First-principles data

CoNi<sub>5</sub> (space group Cmmm, No. 65), (010) slab, slab thickness = 10.4 Å by r2SCAN+rVV10 → D(E) averaged from about 0.2 eV below to about 0.2 eV above E<sub>F</sub> 1.077 states/eV per atom, spin polarisation of the electronic states near the Fermi level -79.37 %, largest atomic spin magnetic moment 2.068 Bohr magnetons
Mn<sub>3</sub>Si<sub>4</sub> (space group I4/mmm, No. 139) by DFT-PBEsol → single-crystal elastic constant C33 426.4 GPa, single-crystal elastic constant C44 80.23 GPa, largest atomic spin magnetic moment 0.000 Bohr magnetons, ν<sub>H</sub> 0.297, v<sub>L</sub> (polycrystal) 7.829 km/s, transverse sound velocity v<sub>t</sub> of the polycrystalline aggregate 4.210 km/s
LiFeO<sub>3</sub> (space group R-3, No. 148), Mn incorporated on the Fe sublattice, 1 in every 8 substituted by DFT-PBEsol (remark: doubtful: two programs disagree under PBEsol) → substitutional energy -1.02 eV
MnN (space group I4/mmm), O substituting for N, 1 in 16 by DFT-r2SCAN (remark: doubtful: the result may have an error that comes from the set-up or the analysis) → M<sub>tot</sub> per cell 0.288 Bohr magnetons
Y4N3 (space group I4/mmm) by DFT-r2SCAN → a-axis length 4.917 Å, lattice parameter c 9.833 Å, density 5.556 g/cm³, mean distance to the closest neighbouring atom 2.413 Å, average distance d<sub>avg</sub> from N to the 6 nearest atoms 2.448 Å
SrCa<sub>4</sub>O<sub>5</sub> (space group C2/m, No. 12) by DFT-PBEsol → enthalpy of formation -2.98 eV atom⁻¹
TiMoSi (space group P31m), Hf substituting for Ti, 1 in 9 by TM (remark: doubtful: it includes the strain energy of another functional's geometry) → substitutional energy -0.07 eV
ScNbPt2Sn2 (space group Pmn21), (100) surface, 4.4 Å film by DFT-PBEsol → mean distance to the closest neighbouring atom 2.584 Å, slab thickness between the outermost nuclei 2.650 Å, smallest interatomic separation 2.470 Å
Mg<sub>4</sub>AlSn (space group P4/mmm, No. 123), (101) slab, slab thickness = 15.4 Å by DFT-r2SCAN → surface energy 0.59 J m-2
Mg<sub>2</sub>ZrTiO<sub>6</sub> (space group R3, No. 146) by DFT-PBEsol → enthalpy of formation -3.08 eV atom⁻¹
Ba5SrTiO8 (space group Immm) by DFT-PBEsol → average volume per atom 19.1 Å³/atom
ZrIr<sub>3</sub>B<sub>4</sub> (space group P6<sub>3</sub>/m, No. 176) by AM05 → D(E) averaged from about 0.4 eV below to about 0.4 eV above E<sub>F</sub> 0.272 states/eV per atom
MoRh<sub>2</sub>Co (space group I4/mmm, No. 139) by r2SCAN+rVV10 (remark: doubtful: it includes the strain energy of another functional's geometry) → enthalpy of formation -0.13 eV atom⁻¹
Sc<sub>4</sub>NiCu<sub>3</sub> (space group P4/mmm, No. 123) by DFT-HSE06 → D(E) averaged from about 0.2 eV below to about 0.2 eV above E<sub>F</sub> 0.596 states/eV per atom
Ba2IrO4 (space group I4/mmm) by DFT-PBEsol → a-axis length 3.993 Å, lattice parameter c 13.19 Å [expt.: a = 4.03, c = 13.333 Å (K2NiF4-type layered perovskite, tetragonal)]
Ti<sub>2</sub>Te (space group I4/mmm, No. 139), neutral vacant Ti site, 27-site supercell by DFT-HSE06 → D(E) averaged from about 0.4 eV below to about 0.4 eV above E<sub>F</sub> 0.549 states/eV per atom
Ge<sub>5</sub>Si<sub>2</sub>C (space group Pm, No. 6), Al incorporated on the Ge sublattice (site 4 of 5), 2.5% Al doping by DFT-HSE06 → D(E) averaged from about 0.4 eV below to about 0.4 eV above E<sub>F</sub> 0.084 states/eV per atom
Ti<sub>4</sub>MoNi (space group P4/mmm, No. 123), (110) slab, slab thickness = 4.4 Å by DFT-PBEsol → workfunction 4.27 eV
Mn3ZnC2 (space group P63/mmc), Ni substituting for Mn (3-fold site), 1 in 24 by DFT-r2SCAN → D(E) averaged from about 0.4 eV below to about 0.4 eV above E<sub>F</sub> 0.424 states/eV per atom, spin polarisation of the electronic states near the Fermi level -27.01 %, M<sub>tot</sub> per cell 54.4 Bohr magnetons, largest atomic spin magnetic moment 2.705 Bohr magnetons
Y<sub>3</sub>Ru<sub>2</sub>Ge<sub>4</sub> (space group C2/m, No. 12) by DFT-PBEsol → enthalpy of formation -0.81 eV atom⁻¹
In<sub>4</sub>Ga<sub>4</sub>As<sub>3</sub>Sb<sub>5</sub> (space group Pmm2, No. 25), Sn incorporated on the Sb sublattice (site 2 of 5), 1 in every 10 substituted by DFT-PBEsol (remark: doubtful) → M<sub>tot</sub> per cell 0.139 Bohr magnetons, largest atomic spin magnetic moment 0.013 Bohr magnetons
SrNiGe3 (space group I4mm), (100) surface, 4.3 Å film by DFT-HSE06 → calculated band gap E<sub>g</sub> 0.00 eV
lanthanum yttrium oxide (space group P6/mmm, No. 191), (10-11) slab, slab thickness = 16.2 Å by DFT-HSE06 → mean distance to the closest neighbouring atom 2.279 Å, slab thickness between the outermost nuclei 14.79 Å, smallest interatomic separation 2.158 Å
Cs<sub>2</sub>MgSnTe<sub>4</sub> (space group I-42m, No. 121) by DFT-HSE06 → calculated band gap E<sub>g</sub> 2.00 eV